Calculated properties

[DFT-HSE06] full-Heusler MnCo2Si: magnetic moment = 1.26 Bohr magnetons per atom; vs experiment: saturation moment per atom = 1.268 μB (L2_1 full Heusler, 4 K, neutron diffraction)